{"compound": "NbMo", "space_group": "Cmmm, No. 65", "method": "DFT (LDA)", "average volume per atom [Å³/atom]": 16.0}
{"compound": "BaSrHf2O6", "space_group": "P4/mmm, No. 123", "method": "DFT-PBE", "average volume per atom [Å³/atom]": 14.5}
{"compound": "Hf2Ti3O10", "space_group": "R-3m, No. 166", "system": "pressurized to 10 GPa", "method": "SevenNet-l3i5+D3(BJ) (machine-learned potential)", "average volume per atom [Å³/atom]": 9.5}
{"compound": "LaYSc2O6", "space_group": "P-3m1, No. 164", "method": "DFT-PBEsol", "average volume per atom [Å³/atom]": 14.0}
{"compound": "W7Mo", "space_group": "C2/m, No. 12", "system": "(001) plane strained biaxially by +1.2%", "method": "PET-OMAD-S (machine-learned potential)", "average volume per atom [Å³/atom]": 15.9}
{"compound": "SrCuCrF6", "space_group": "P-31c, No. 163", "method": "PBE+U", "average volume per atom [Å³/atom]": 15.2}
{"compound": "V2HfMoS8", "space_group": "Cmmm", "method": "DFT-PBE", "average volume per atom [Å³/atom]": 19.3}
{"compound": "L12 Fe3Pt", "space_group": "Pm-3m, No. 221", "method": "DFT-PBE", "average volume per atom [Å³/atom]": 13.0, "observed": "volume = 14.49 Å³/atom (diffraction)"}
{"compound": "InGa4Al3Sb8", "space_group": "R3m, No. 160", "method": "PBE+D4", "average volume per atom [Å³/atom]": 29.8}
{"compound": "Co2NiSi6", "space_group": "I4/mmm", "method": "SevenNet-0 (machine-learned potential)", "average volume per atom [Å³/atom]": 13.0}
{"compound": "Sn7ZnO8", "space_group": "Cm", "system": "-2% uniaxial strain along [100]", "method": "rev-vdW-DF2", "average volume per atom [Å³/atom]": 16.9}
{"compound": "KAl4O6I", "space_group": "P6/mmm, No. 191", "method": "MACE-MPA-0 (machine-learned potential)", "average volume per atom [Å³/atom]": 21.3}
{"compound": "dichromium pentoxide (Cr2O5)", "space_group": "Pmmn, No. 59", "method": "DFT (LDA)", "remark": "doubtful: it relaxed to a cell whose proportions differ from the given one's by over 8%", "average volume per atom [Å³/atom]": 11.4}
{"compound": "Ti", "space_group": "Im-3m", "method": "DFT (r2SCAN)", "average volume per atom [Å³/atom]": 17.2, "observed": "volume = 17.68 Å³/atom (298 K, diffraction)"}
{"compound": "Sn3SiGe4", "space_group": "P3m1", "system": "+1% uniaxial strain along [0001]", "method": "GFN1-xTB (tight binding)", "average volume per atom [Å³/atom]": 27.1}
{"compound": "Li5VP2O9", "space_group": "I4/mcm, No. 140", "system": "(100) plane strained biaxially by -0.5%", "method": "DFT-PBE", "average volume per atom [Å³/atom]": 10.0}
{"compound": "hexagonal-diamond Ge", "space_group": "P63/mmc", "method": "DFT-PBEsol", "average volume per atom [Å³/atom]": 22.9, "observed": "Ge (Fd-3m): volume = 22.63 Å³/atom (298 K, diffraction)"}
{"compound": "Pb3HfTi2O9", "space_group": "Cmm2", "method": "PBE+U", "average volume per atom [Å³/atom]": 13.6}
{"compound": "TmFe2In", "space_group": "Fm-3m, No. 225", "method": "DFT (r2SCAN)", "remark": "doubtful", "average volume per atom [Å³/atom]": 17.5}
{"compound": "BaMnSb2", "space_group": "I4/mmm", "method": "DFT (r2SCAN)", "average volume per atom [Å³/atom]": 31.0, "observed": "volume = 31.22 Å³/atom (diffraction)"}
{"compound": "CuZnO2", "space_group": "P-4m2, No. 115", "method": "PET-OMat-S (machine-learned potential)", "average volume per atom [Å³/atom]": 12.0}
{"compound": "V5B2Si", "space_group": "I4/mcm", "system": "-1% biaxial strain in the (001) plane", "method": "AM05", "average volume per atom [Å³/atom]": 10.8, "observed": "unstrained V5B2Si (I4/mcm): volume = 11.38 Å³/atom (diffraction)"}
{"compound": "LaVMo2", "space_group": "P2/m, No. 10", "method": "PET-OMat-S (machine-learned potential)", "average volume per atom [Å³/atom]": 20.1}
{"compound": "silica (SiO2)", "space_group": "Pccn, No. 56", "system": "(100) plane strained biaxially by +1%", "method": "Vashishta (force field)", "average volume per atom [Å³/atom]": 13.7, "observed": "unstrained SiO2 (P3221): volume = 12.56 Å³/atom (diffraction)"}